First-principles data

## SnSi₃ in C2/m, #12
r2SCAN+rVV10 results
formation energy from the elements: 0.13 eV atom⁻¹

## Cu₂CdGeSSe₃ in Cm, #8
PBEsol results
remark: without LO-TO splitting
highest Γ-point phonon frequency: 333 1/cm

## carbon dioxide in R-3c, #167, at p = 2 GPa
HSE06+D3(BJ) results
remark: without LO-TO splitting
highest Γ-point phonon frequency: 2458 1/cm
experiment: CO2 (alpha-CO2 (cubic), Pa-3): highest zone-centre phonon = 2344 cm⁻¹ (film, 65 K, infrared transmission spectroscopy)

## WAl2 in Cmcm
MACE-MPA-0 (machine-learned potential) results
frequency of the lowest Γ-point optical mode (negative values denote imaginary frequencies): 105.1 1/cm

## Ba₂SnS₃ in P-3m1, #164
LDA results
formation energy from the elements: -1.61 eV atom⁻¹

## IGZO in R3m, #160, sheared by +1.5% between the [0001] and [11-20] axes
HSE06 results
theoretical lowest direct band-gap energy E_dir: 2.953 eV
experiment: unstrained InGaZnO4 (R-3m): band gap = 3.27 eV (powder, optical gap)

## ScAgTe2 in P-421m
HSE06 results
theoretical lowest direct band-gap energy E_dir: 1.090 eV

## Au₂ZnSiTe₄ in I-42m, #121
PBEsol results
frequency of the lowest Γ-point optical mode (negative values denote imaginary frequencies): 23.80 1/cm

## La₂C in P-3m1, #164
r²SCAN results
in-plane ρλ product: 23.01 10⁻¹⁶ Ω m²
bulk resistivity × MFP, c direction: 28.03 10⁻¹⁶ Ω m²

## scandium digermanide in Cmcm, #63, +1.2% uniaxial strain parallel to [001]
LDA results
near-Fermi-level density of states (DOS, window half-width ≈ 0.2 eV): 0.370 states/eV per atom
energy difference ΔE with respect to the unstrained lattice: 1.269 meV per atom
uniaxial stress (tension positive): 2.003 GPa

## LiH₃O₂ in C2/m, #12
r²SCAN results
remark: doubtful: it includes the strain energy of another functional's geometry
formation energy from the elements: -1.38 eV atom⁻¹
experiment: formation enthalpy = -188.77 kcal/mol, or -1.3643 eV/atom (single crystal, 298 K)

## IrPtNiSi₃ in R3m, #160
r2SCAN+rVV10 results
V/N: 14.7 Å³ per atom

## Ga3AlAs3N in Pmm2
OFR2 results
theoretical electronic band gap: 0.00 eV

## NaZr₂BiTe₂ in R-3m, #166, at p = 1.5 GPa
r²SCAN results
V/N: 27.3 Å³ per atom

## Sn₅Ge₂Si₃ in R3m, #160, at p = 1 GPa
PBEsol results
cell parameter a: 4.212 Å
cell parameter along the c axis: 52.90 Å
density: 5.045 g/cm^3
mean nearest-neighbour distance: 2.557 Å
shortest Ge–neighbor distance in the first coordination shell: 2.537 Å
maximum distance from Ge to its first-shell neighbors: 2.644 Å

## SrCdCu₄O₆ in Pmm2, #25, (001)-plane biaxial strain: +3.6%, cell clamped out of plane
r2SCAN+D3(BJ) results
near-Fermi-level density of states (DOS, window half-width ≈ 0.4 eV): 0.308 states/eV per atom
energy difference ΔE with respect to the unstrained lattice: 29.52 meV per atom
average in-plane stress (tensile positive): 10.42 GPa

## beta-BaHfP₂O₈, -0.75% biaxial strain parallel to (0001)
r²SCAN results
ε(0): 11.2

## MgCaO2 in Pmmn
B3PW91 results
theoretical electronic band gap: 6.25 eV

## LiLa₂RuO₆ in C2/m, #12
LDA results
remark: not the ground state
largest local magnetic moment (spin contribution): 1.834 μ_B
experiment: LiLa2RuO6 (P21/c): ordered moment = 2.2 μB (powder, for Ru, neutron diffraction)

## Zr₂HgN in Cmcm, #63
r²SCAN results
remark: without LO-TO splitting
highest Γ-point phonon frequency: 524 1/cm

## MgY2F8 in C2/m
r²SCAN results
V/N: 12.9 Å³ per atom

## Rb₂SnH₆ in P-3m1, #164
r²SCAN results
density: 3.404 g/cm^3
mean nearest-neighbour distance: 2.116 Å
cell parameter a: 5.905 Å
cell parameter along the c axis: 4.778 Å
mean distance d_avg of the 12 nearest atoms from the Rb site: 2.998 Å

## MgBiSbF₁₂ in P1, #1
rVV10 results
frequency of the lowest Γ-point optical mode (negative values denote imaginary frequencies): 70.25 1/cm

## chalcopyrite CuBSe₂, (100)-plane biaxial strain: -4.5%, cell clamped out of plane
LDA results
energy difference ΔE with respect to the unstrained lattice: 55.11 meV per atom
average in-plane stress (tensile positive): -13.29 GPa

## NbPt₃ in P4/mmm, #123, same cell size and shape as MoPt₃
PBEsol results
in-plane ρλ product: 5.128 10⁻¹⁶ Ω m²
bulk resistivity × MFP, c direction: 11.42 10⁻¹⁶ Ω m²

## Y₆P₃TeS₂ in C2/m, #12
r²SCAN results
cell parameter a: 6.984 Å
cell length b: 12.09 Å
cell parameter along the c axis: 7.058 Å
density: 4.832 g/cm^3
mean nearest-neighbour distance: 2.777 Å
conventional unit cell angle β: 109.3 °

## dititanium carbide in P-3m1, #164
HSE06 results
near-Fermi-level density of states (DOS, window half-width ≈ 0.2 eV): 0.425 states/eV per atom
average v_F: 3.959 10⁵ m/s

## Ca2InIO6 in R3
SevenNet-0 (machine-learned potential) results
G_H: 24.12 GPa
Hill-averaged Young's modulus: 64.00 GPa
elastic stiffness constant C11: 111.3 GPa
elastic stiffness constant C12: 59.95 GPa
elastic stiffness constant C13: 41.55 GPa
elastic stiffness constant C33: 69.66 GPa

## VSn₂Se₄Te₂ in C2/m, #12, same cell size and shape as VPt₂Se₄Te₂
LDA results
net spin moment: 0.07 μ_B/atom

## H3SBr in R3m, +1.5% uniaxial strain along [1-100]
HSE06+D3 results
mean transverse normal strain: -0.755 %

## GeS2 in I-42d, +1.2% uniaxial strain along [110]
PBEsol results
frequency of the lowest Γ-point optical mode (negative values denote imaginary frequencies): 87.70 1/cm

## BaIr₂As₂ in I4/mmm, #139
vdW-DF3-opt2 results
near-Fermi-level density of states (DOS, window half-width ≈ 0.2 eV): 0.556 states/eV per atom